Calculated properties

We ran PBE0 on alpha-bismuth telluride (geometry optimized at the r²SCAN+rVV10 level) and found that its theoretical band gap is 1.38 eV. In experiments on Bi2Te3 (R-3m), the band gap is 0.13 eV (trigonal).

We ran revPBE+D3 on Ba3MgNb2O9 (P-3m1) (remark: of the electrons alone, at long wavelengths) and found that its RI is 2.20 and its linear birefringence is 0.0389.

We ran r²SCAN0 on LaVI5O16 (P21/c, #14) and found that its theoretical minimum direct energy gap is 5.01 eV.

When Na2CdGe2Se6 (Cc, #9) is calculated with RPBE (remark: it relaxed far from the starting structure), the lattice parameter a is 8.686 Å, the b is 13.421 Å, the lattice parameter c is 12.885 Å and the β angle is 100.89 °.

We ran vdW-DF3-opt2 on CsHoZnTe3 (Cmcm, #63) and found that its lattice parameter a is 4.358 Å, its b is 16.659 Å and its lattice parameter c is 11.541 Å. In experiments on it, a = 4.376, b = 16.721, c = 11.582 Å (153 K, X-ray diffraction, on the paper's own axes).

We ran rev-vdW-DF2 on Ba2SmInTe5 (Cmc21, #36) and found that its formation energy from the elements is -1.34 eV per atom.

When half-Heusler GdPdBi is calculated with optB88-vdW, the bulk modulus is 77 GPa.

We ran CAM-B3LYP on BaIn2O4 (P21/c, #14) (at the r2SCAN geometry) and found that its theoretical minimum direct energy gap is 5.64 eV. When it is measured, the band gap is 2.8 eV (monoclinic, powder, diffuse reflectance).

When paraelectric antimony sulfoiodide (Pnma, #62) (geometry optimized at the r²SCAN+rVV10 level) is calculated with r²SCAN+rVV10 with independent particles and G0W0's gap, where absorption reaches 1 per μm (remark: by direct transitions alone, 0.12 eV above the indirect gap), the theoretical optical band gap energy is 2.60 eV. Experiment gives it a band gap of 1.9 eV (powder, room-temperature diffuse reflectance).

When NaCl-type lithium bromide (at the r2SCAN geometry) is calculated with AFQMC (remark: in a supercell of 8 atoms, carried to the infinite crystal by the RPA), the atomic volume is 20.0 Å^3/atom. In experiments on LiBr (Fm-3m), the volume is 20.81 Å³/atom (diffraction).

We ran LAK on L10 iron platinum and found that its atomic volume is 14.6 Å^3/atom. In the lab, it shows a volume of 13.70 Å³/atom (diffraction).

We ran revPBE+D3 on face-centered cubic strontium and found that its atomic volume is 52.8 Å^3/atom. In the lab, Sr (Fm-3m) shows a volume of 56.32 Å³/atom (diffraction).

We ran PBE+D3 on Y3Fe5O12 (Ia-3d) and found that its polycrystalline shear modulus G is 67.0 GPa, its polycrystalline elastic modulus E is 175 GPa, its isotropic Poisson ratio ν is 0.308, its C11 is 241 GPa, its C12 is 107 GPa and its C13 is 107 GPa. Measurements on it find a shear modulus of 77.4 GPa (garnet, 298 K, Hill average of single-crystal stiffnesses), a Young's modulus of 200.5 GPa (polycrystal, 295 K), a Poisson's ratio of 0.294 (garnet, 293 K, Hill average of single-crystal elastic constants, ultrasonic pulse), a C11 of 269 GPa (garnet, single crystal, 300 K) and a C12 of 107.7 GPa (garnet, single crystal, 298 K).

When rutile chromium dioxide is calculated with r²SCAN0, the atomic volume is 9.2 Å^3/atom. When it is measured, the volume is 9.50 Å³/atom (diffraction).

When cesium nitrate (P31, #144) is calculated with PBE0, the formation energy from the elements is -0.99 eV per atom. Experiment gives it a formation enthalpy of -506.1 kJ/mol (298.15 K, National Bureau of Standards evaluation of thermochemical measurements).

When CuCrO2 (R-3m) is calculated with revPBE+D3, the site-resolved spin magnetic moment of Cr is 2.30 Bohr magnetons. In the lab, it shows an ordered moment of 2.8 μB (for Cr, give or take 0.2, the largest moment of an elliptical helix, at 5 K, by neutron diffraction, on a single crystal).

When 1T-tin disulfide (geometry optimized at the r²SCAN+rVV10 level) is calculated with r²SCAN with spin-orbit coupling, by independent particles and with the shift to HSE06's gap, where absorption reaches 1 per μm (remark: by direct transitions alone, 0.43 eV above the indirect gap), the theoretical optical band gap energy is 2.75 eV. In experiments on it, the band gap is 2.3 eV (hexagonal).

When paramelaconite (Cu4O3) is calculated with vdW-DF-cx, the formation energy from the elements is -0.53 eV per atom.

When lithium hydroxide (P4/nmm, #129) is calculated with LDA, the atomic volume is 7.9 Å^3/atom. When LiOH (P4/nmm) is measured, the volume is 9.08 Å³/atom (diffraction).

We ran HISS on orthorhombic vanadium pentoxide (Pmmn, #59) (geometry optimized at the r²SCAN+rVV10 level) and found that its theoretical minimum direct energy gap is 4.38 eV. When V2O5 (Pmmn) is measured, the smallest direct gap is 2.3 eV (powder, diffuse reflectance).

When TmPt3 (Pm-3m, #221) is calculated with GGA-PBEsol, the formation energy from the elements is -1.08 eV per atom. As measured, it has a formation enthalpy of -364 kJ/mol (give or take 0.022, by direct synthesis calorimetry).

We ran BEEF-vdW on L12 ScRh3 and found that its lattice parameter a is 3.945 Å. In experiments on it, a = 3.909 Å (diffraction).

When sodium hexafluoroaluminate (P21/c, #14) is calculated with MS2, the atomic volume is 11.6 Å^3/atom. Experimentally, it has a volume of 11.75 Å³/atom (diffraction).

When Sn4As3 (R-3m) is calculated with BEEF-vdW (remark: the same as without the splitting, since it is a metal in BEEF-vdW), the ω_max(Γ) with LO-TO splitting is 162 cm⁻¹.